Calculated properties

HSE06 predicts that Cs2RbHgF5 [Ima2] has a calculated energy gap of 3.67 eV.
r2SCAN predicts that Li3Ni4SnO8 [C2/m] has a calculated energy gap of 0.00 eV.
DD-r2SCANH with spin-orbit coupling predicts that K2NiF4-type Ba2ZrO4 has a calculated energy gap of 5.65 eV.
HSE06 gives Tl2YAuTe3 [P21/m] a calculated energy gap of 0.96 eV.
Measurements on SrPb3 (Pm-3m) find a band gap of 0 eV (a metal, no gap). r2SCAN gives SrPb3 [Pm-3m] a calculated energy gap of 0.00 eV.
PBE predicts that LaIrIn2 [Cmcm] has a calculated energy gap of 0.00 eV.
HSE06 predicts that cubic double perovskite barium magnesium tungstate has a calculated energy gap of 4.34 eV.
an optimally tuned hybrid with spin-orbit coupling predicts that LiSrAgTe2 [P3m1] has a calculated energy gap of 2.72 eV.